{"formula": "Cs2 Hg3 Te4", "sg": "Ibam", "xc": "DFT-PBE", "calculated electronic band gap [eV]": 1.02}
{"formula": "C2 Gd7 Tl3", "sg": "Cmmm", "xc": "DFT-r2SCAN", "calculated electronic band gap [eV]": 0.00}
{"formula": "B2O3", "sg": "P63/m", "expt.": "B2O3 (amorphous): optical gap = 7.2 eV (UV absorption edge)", "xc": "DFT-HSE06", "calculated electronic band gap [eV]": 8.47}
{"formula": "BaHfCl6", "sg": "P-31c", "xc": "DFT-HSE06", "calculated electronic band gap [eV]": 5.59}
{"formula": "Br3 Gd3 N2", "sg": "P2₁/m", "xc": "r²SCAN+rVV10", "calculated electronic band gap [eV]": 1.52}
{"formula": "Ac1 Br7 Sn2", "sg": "Cc", "xc": "DFT-HSE06", "calculated electronic band gap [eV]": 3.61}
{"formula": "Mg1 O2", "sg": "P6/mmm", "expt.": "Mg1 O2 (Pa-3): optical gap = 4.41 eV (nanostructure, UV-Vis absorption)", "xc": "DFT-PBE", "calculated electronic band gap [eV]": 0.00}
{"formula": "Ag1 S4 Sb1 Tl2", "sg": "C2/c", "xc": "DFT-HSE06", "calculated electronic band gap [eV]": 2.40}
{"formula": "Nb3 P1 S3", "sg": "P6₃/m", "xc": "DFT-HSE06", "calculated electronic band gap [eV]": 0.00}
{"formula": "BaInO2F", "sg": "P4/mmm", "xc": "DFT-HSE06", "calculated electronic band gap [eV]": 2.58}
{"formula": "Ca2MnTiO6", "sg": "P21/c", "xc": "r²SCAN+U", "calculated electronic band gap [eV]": 2.12}
{"formula": "LiAlC", "sg": "F-43m", "xc": "DFT-HSE06", "calculated electronic band gap [eV]": 1.54}